Crystal  Symmetry  experimental value  Method  Remark  Result
elpasolite Cs2AgBiBr6  -  a = 11.271 Å (double perovskite)  PBE0  -  length of lattice vector a 11.409 Å
AgPd(IO3)3  No. 2  -  PBE  it relaxed far from the starting structure  length of lattice vector a 7.488 Å; b lattice parameter 8.911 Å; unit-cell edge length c 8.198 Å; unit-cell parameter α 65.83 deg; lattice parameter β 81.86 deg; angle between the a and b axes 88.71 deg
pyrite-type RuSe2  -  a = 5.92 Å (C2 (pyrite type))  HSEsol  -  length of lattice vector a 5.885 Å
Bi2Ge3O9  No. 176  a = 7.006, c = 9.786 Å (diffraction)  PBEsol  -  length of lattice vector a 6.951 Å; unit-cell edge length c 9.979 Å